Calculated properties

GeO6Te2(010) (#14), film 13.7 angstroms in thickness by HSE06@PBE => theoretical energy gap 4.00 eV
M'-YTaO4 (P2/c), La substituting for Y, 1 in 4 by PBE0@PBE => theoretical largest energy gap near the Fermi level 6.611 eV, theoretical highest occupied to lowest unoccupied eigenvalue gap 6.611 eV; vs observed: YTaO4 (P2/c): optical gap 5.1 eV (at an unstated temperature, from absorption and luminescence, on a powder)
NaTl(110) (#221), film 10.9 angstroms in thickness by vdW-DF2 => D(E) averaged from about 0.2 eV below to about 0.2 eV above EF 0.565 states/eV per atom
cubic CV, point defect P_C, on 1 of 16 sublattice sites by optB88-vdW => D(E) averaged from about 0.4 eV below to about 0.4 eV above EF 0.530 states/eV per atom